- ZnO2 [Pa-3], Nb substituting for Zn, 1 in 8: LDA computed largest E_g near the Fermi energy 1.455 eV, computed energy gap between occupied and unoccupied states 0.000 eV; vs expt.: ZnO2 (Pa-3): band gap 4.5 eV (nanostructure, optical measurement)
- KZnB3O6 [#2]: evGW0@r2SCAN computed largest E_g near the Fermi energy 7.628 eV, computed energy gap between occupied and unoccupied states 7.628 eV
- Na2CdSnO4 [#10], neutral Na-site vacancy (site 1 of 2), periodic cell with 32 atoms: PBEsol computed largest E_g near the Fermi energy 1.415 eV, computed energy gap between occupied and unoccupied states 0.000 eV
- PbCd5S2Se4 [Cm]: GW (G0W0@r2SCAN) computed largest E_g near the Fermi energy 1.696 eV, computed energy gap between occupied and unoccupied states 1.696 eV